First-principles data

- rocksalt zinc oxide: MACE-MPA-0+D3(BJ) (machine-learned potential) volume 10.0 Å³/atom; vs experimental value: ZnO (P63mc): volume = 11.90 Å³/atom (293 K, diffraction)